First-principles data

Within rVV10, Sn2TiS4Se2 (C2/m) is found to have a volume of 23.5 Å³/atom.
Tl2AgSb (Amm2) was studied in PET-MAD-S 1.6 (machine-learned potential), where its volume equals 29.3 Å³/atom.
Within HSE06, LaPS (#62) is found to have a volume of 22.9 Å³/atom.
Ag6CuSb2 (#189) was studied in PET-OMat-S (machine-learned potential), where its volume equals 20.1 Å³/atom.
Within r2SCAN, beta-tungsten(VI) oxide (#60) (+1.2% axial strain in the [001] direction) is found to have a volume of 13.5 Å³/atom. In the lab, unstrained WO3 (P21/c) shows a volume of 13.22 Å³/atom (diffraction).
Within LDA, Ba2La2O5 (#123) is found to have a volume of 19.6 Å³/atom.
Within PBEsol, CoGe3La (#107) (biaxial ε∥ = +2%, (001) plane) is found to have a volume of 18.6 Å³/atom. In experiments on unstrained CoGe3La (I4mm), the volume is 18.67 Å³/atom (diffraction).
BaMnO8Sb2 (#12) (parallel spins) was studied in LDA, where its volume equals 14.2 Å³/atom.
Within rigid-ion Morse (force field), Ba2ZrGeO6 (I4/mmm) is found to have a volume of 13.2 Å³/atom.
HfN4Ru3 (#12) was studied in PET-MAD-S 1.6 (machine-learned potential), where its volume equals 10.3 Å³/atom.
MnGa2BiO8 (Cmmm) was studied in PET-OMat-S (machine-learned potential), where its volume equals 11.3 Å³/atom.
Within r2SCAN, Ni5Ti (#194) is found to have a volume of 11.4 Å³/atom.
Within PBEsol, CoHg4Y5 (#123) (under an applied pressure of 0.5 GPa) is found to have a volume of 23.1 Å³/atom.
Br2ClRb3 (#164) was studied in r2SCAN, where its volume equals 39.7 Å³/atom.
Within PBEsol, Si5Sn (#156) is found to have a volume of 22.1 Å³/atom.
Within PET-OMat-S (machine-learned potential), Ga3Ru8SiV4 (#47) (-1% axial strain in the [010] direction) is found to have a volume of 13.5 Å³/atom.
Cu3S5Sc3Se (#157) was studied in PBEsol, where its volume equals 18.0 Å³/atom.
Within HSE06, BrCs3O4S (#215) is found to have a volume of 31.2 Å³/atom.
Rb2CrCl2Br2 (I4/mmm) (no spin) was studied in PBEsol, where its volume equals 26.9 Å³/atom.
Within EAM (force field), AgCo8Ni (#156) is found to have a volume of 11.8 Å³/atom.
Within r2SCAN, AlCCoFe2 (#123) (under an applied pressure of 3 GPa) (remark: doubtful) is found to have a volume of 10.6 Å³/atom.
Within r2SCAN+D3(BJ), Br2Cl4IrLi2 (#2) (biaxial ε∥ = -1%, (001) plane) is found to have a volume of 21.1 Å³/atom.
Ru (Fm-3m) (-0.5% biaxial strain in the (111) plane) was studied in MACE-MPA-0 (machine-learned potential), where its volume equals 13.9 Å³/atom. Measurements on unstrained Ru (P63/mmc) find a volume of 13.55 Å³/atom (diffraction).
Within PBEsol, BeCd5Te6 (P3m1) (+2.4% biaxial strain in the (11-20) plane) is found to have a volume of 32.7 Å³/atom.